DFT results

- Si5Ge (space group P3m1, #156): PET-OMat-S (machine-learned potential) highest zone-centre vibration of the computed cell 493.7 cm⁻¹
- BaCuAuF6 (barium copper gold fluoride) (space group C2, #5): HSE03 calculated band gap 2.25 eV
- titanite-type CaGe2O5 (space group C2/c), +1% biaxial strain in the (001) plane: rigid-ion Morse (force field) volume 12.0 Å³ per atom [measured: unstrained CaGe2O5 (P1): volume = 11.28 Å³/atom (diffraction)]
- Ga3CuAs2Se2 (space group P-4m2, #115), P = 3 GPa: PBEsol (remark: without LO-TO splitting) top optical phonon 283 cm⁻¹